Simulation summary

[DFT (PBEsol)] triclinic LuZn₂SbSO₅ (space group P1) (remark: doubtful): mean clamped-ion dielectric constant = 5.412, long-wavelength index of refraction (isotropic average) = 2.326
[HSE03] tetragonal Sc₃Pd₂Ag (space group P4/mmm): V/N = 18.8 Å³ per atom
[HSE06 hybrid DFT] rhombohedral GeBi₂Te₄ (space group R3̄m), [11̄00] axis strained uniaxially by -0.75%: calculated bandgap energy = 1.03 eV; vs expt.: unstrained GeBi2Te4 (R-3m): band gap 0.18 eV
[DFT (PBEsol)] monoclinic TaNb₂N₃ (space group Cm): E_form = -1.33 eV atom⁻¹
[DFT-LDA] NbTe (space group P63/mmc): E_form = -0.20 eV atom⁻¹
[DFT-LDA] monoclinic InGaBSb₃ (space group Cc): average electron effective mass = 0.24 m_0
[HSE06+D3] monoclinic BiSBr (space group P2₁/m): lowest optical phonon frequency at Γ (imaginary shown as negative) = 38.56 1/cm
[DFT (PBEsol)] cubic Mo₃As (space group Pm3̄n), constrained to the Nb₃As lattice (remark: doubtful; without LO-TO splitting): top zone-centre optical mode = 209 1/cm
[HSE06+D3(BJ)] triclinic Bi₃SbS₄Br₄ (space group P1), (100) plane strained biaxially by +2.4%, remaining dimensions unchanged: lowest optical phonon frequency at Γ (imaginary shown as negative) = 35.44 1/cm
[DD-RSH-CAM] orthorhombic AgCNS (space group Pnnm), under biaxial strain of -0.75% in the (001) plane: calculated bandgap energy = 4.97 eV; vs expt.: AgCNS (C2/c): band gap 3.4 eV (powder, nanostructure, diffuse reflectance)
[DFT (PBEsol)] cubic Ba₂HfTaO₆ (space group Fm3̄m): E_form = -3.26 eV atom⁻¹
[r2SCAN+rVV10] rhombohedral SrGeF (space group R3̄m): V/N = 20.6 Å³ per atom
[r2SCAN meta-GGA] Hf2ZrGa3 (space group Cmmm), +0.75% biaxial strain in the (001) plane (remark: without LO-TO splitting): top zone-centre optical mode = 219 1/cm
[r2SCAN meta-GGA] monoclinic La₂PdSi₃ (space group C2): V/N = 21.9 Å³ per atom
[r2SCAN meta-GGA] trigonal SrPb₂Te₃ (space group P3̄m1): calculated density = 6.795 g/cc, mean nearest-neighbor separation = 3.294 Å, lattice constant a = 4.668 Å, cell length c = 11.46 Å, avg. NN distance at the Te site (6 neighbors) = 3.303 Å
[r2SCAN+D3(BJ)-ATM] Hf3SnO8 (space group I-42m), +2.4% biaxial strain in the (001) plane: calculated bandgap energy = 4.10 eV
[HSE06 hybrid DFT] rhombohedral BaTiO3 (space group R3m), at 10 GPa: calculated bandgap energy = 3.35 eV; vs expt.: BaTiO3 (perovskite, P4mm) at ambient pressure: band gap 3.3 eV (approximate)
[r2SCAN meta-GGA] rhombohedral ZnS (space group R3m), under biaxial strain of +3% in the (0001) plane: V/N = 20.4 Å³ per atom; vs expt.: unstrained ZnS (4-layer polytype, P63mc): volume 19.81 Å³/atom (diffraction)
[DFT (PBEsol)] tetragonal Fr₂WOCl₅ (space group I4mm), under biaxial strain of +3% in the (001) plane: V/N = 31.0 Å³ per atom
[r2SCAN meta-GGA] rhombohedral CsRbS (space group R3̄m) (remark: without LO-TO splitting): top zone-centre optical mode = 172 1/cm
[HSE06 hybrid DFT] trigonal ordered In₀.₂₅Ga₀.₇₅Sb₀.₇₅As₀.₂₅ (space group P3m1) (remark: doubtful: it includes the strain energy of another functional's geometry): E_form = -0.23 eV atom⁻¹
[r2SCAN+D3(BJ)-ATM] CdInPS (space group R3m): V/N = 25.3 Å³ per atom
[Stillinger-Weber (force field)] orthorhombic ordered HgS₀.₄Se₀.₆ (space group Imm2): V/N = 26.9 Å³ per atom
[r2SCAN meta-GGA] tetragonal ordered In₀.₄Ga₀.₂Al₀.₄Sb (space group I4̄m2): mh* (harmonic average over directions) = 0.109 m_0